SCAN run on ordered Ge₀.₇₅Sn₀.₂₅ (Cm, No. 8) finished: density of states within about 0.4 eV of the Fermi energy = 0.069 states/eV per atom
LDA run on IrCo3 (P-6m2) finished: magnetic moment per atom = 0.00 μB per atom
r2SCAN run on CuAuSn₈ (C222, No. 21) finished: calculated band gap = 0.00 eV
PET-OMat-S (machine-learned potential) run on B2 InTe finished: V/N = 28.9 Å³ per atom; vs measured: InTe (Fm-3m): volume = 29.22 Å³/atom (diffraction)
PBE run on VRh3Co3As4 (P-6m2) finished: magnetic moment per atom = 0.45 μB per atom
HSEsol run on cubic perovskite RbMgF₃ finished: calculated band gap = 9.42 eV
PBEsol run on HfCo6Ge4Si2 (P-6m2) finished: density of states within about 0.4 eV of the Fermi energy = 0.667 states/eV per atom
r2SCAN run on ordered GaTe₀.₅Se₀.₅ (P3m1, No. 156) finished: effective mass of electrons = 0.14 m_e
MACE-MPA-0 (machine-learned potential) run on HfNbN₂ (Pmmn, No. 59) finished: bulk modulus = 310 GPa
GFN1-xTB (tight binding) run on ordered Ga₀.₂Al₀.₈As (R3m, No. 160), +2.4% uniaxial strain along [0001] finished: strain energy per atom = 3.776 meV atom⁻¹, axial stress under uniaxial loading (tensile positive) = 2.284 GPa
optB88-vdW run on LaAuIn (P6̄2m, No. 189) finished: density of states within about 0.2 eV of the Fermi energy = 0.513 states/eV per atom
PBE+D3 run on LaCu2 (P6/mmm), -1.5% biaxial strain in the (11-20) plane finished: density of states within about 0.2 eV of the Fermi energy = 0.587 states/eV per atom, ⟨vF⟩ = 5.463 10⁵ m/s
PBEsol run on Hf₃SiO₈ (Pmm2, No. 25), on the lattice of Hf3TiO8 finished: effective mass of electrons = 0.49 m_e
PBE+U run on EuRu8Zn3 (I41/amd) finished: a-axis lattice constant = 10.36 Å, c = 7.050 Å
LDA (VWN) run on TiTaSiGe (Pmmm, No. 47), -3% biaxial strain in the (010) plane, other dimensions held finished: density of states within about 0.2 eV of the Fermi energy = 0.445 states/eV per atom
PBEsol run on ZnMnSeTe (R3̄m, No. 166), spins alternating (10-10) planes finished: density of states within about 0.4 eV of the Fermi energy = 0.341 states/eV per atom, maximum local spin moment = 4.456 μ_B, energy relative to the FM-initialized state = -41.75 meV per Mn atom
PBEsol run on NbTi3Si2Ge2 (Pmmm), +2.25% shear strain between [001] and [010] finished: average nearest-neighbor distance ⟨dNN⟩ = 2.595 Å, minimum first-shell distance around Ti = 2.572 Å, maximum first-shell Ti–neighbour separation r_max = 2.997 Å
TPSS run on SrTiO3 (R3m) (remark: doubtful: it includes the strain energy of another functional's geometry) finished: structural energy difference relative to the Pm3̄m form = 2.47 meV atom⁻¹
PBE+D3(BJ) run on wurtzite InN (P63mc), +1.5% biaxial strain in the (0001) plane, other dimensions held (remark: without LO-TO splitting) finished: highest optical phonon frequency at Γ = 525 cm⁻¹; vs measured: InN (F-43m): highest zone-centre phonon = 457 cm⁻¹ (film, Raman scattering)
rSCAN run on MgLa₂O₄ (I4/mmm, No. 139) finished: calculated minimum direct energy gap = 2.994 eV
PBE run on HLuO₂ (Pmn2₁, No. 31) finished: calculated minimum direct energy gap = 4.376 eV
PBE+D3(BJ) run on 1T-HfSe2 (P-3m1), -1.6% biaxial strain in the (0001) plane finished: strain energy per atom = 5.832 meV atom⁻¹, average in-plane normal stress (+ tensile, − compressive) = -2.428 GPa
PET-OMat-S (machine-learned potential) run on ordered Cd₀.₅Hg₀.₅S₀.₇₅Se₀.₂₅ (P3m1, No. 156), +2% biaxial strain in the (10-10) plane, other dimensions held (remark: without LO-TO splitting) finished: highest optical phonon frequency at Γ = 256 cm⁻¹
PBE run on Cs₂LiMnC₆N₆ (Fm3̄m, No. 225), -3% uniaxial strain along [110] finished: D_calc = 2.612 g/cm3, average nearest-neighbor distance ⟨dNN⟩ = 1.605 Å, minimum first-shell distance around N = 1.177 Å, maximum first-shell N–neighbour separation r_max = 1.178 Å, average lateral strain = 1.470 %
PBE run on W2Se3S, sheet (remark: doubtful) finished: E_vac − E_CBM = 3.37 eV
LDA run on TaGa₃ (I4/mmm, No. 139), -1% biaxial strain in the (001) plane finished: calculated band gap = 0.00 eV
SevenNet-0+D3(BJ) (machine-learned potential) run on Ca2BiNbO6 (Amm2) finished: lowest ω_opt(Γ) (< 0 if imaginary) = 37.78 cm⁻¹
PBEsol run on wurtzite LiF (P63mc), +1% biaxial strain in the (0001) plane finished: static dielectric constant = 4.5; vs measured: unstrained LiF (Fm-3m): static permittivity = 9 (298 K, dc)
PBEsol run on omega-phase Ti finished: bulk modulus = 121 GPa; vs measured: bulk modulus = 107 GPa (equation of state from high pressure-temperature diffraction)
LDA run on hexagonal diamond Si (P63/mmc), +3% biaxial strain in the (0001) plane (remark: doubtful: the gap is so narrow that the bands may be inverted) finished: effective mass of electrons = 0.28 m_e; vs measured: unstrained Si (phase not stated): electron mass = 0.19 m_e (lowest value of the anisotropic mass)
r2SCAN+D3(BJ) run on Mo2SSe3 (Pmn21), -2.4% biaxial strain in the (001) plane (remark: doubtful) finished: effective mass of electrons = 0.50 m_e
PBE run on AgCu₂Al₃ (P4/mmm, No. 123) finished: calculated band gap = 0.00 eV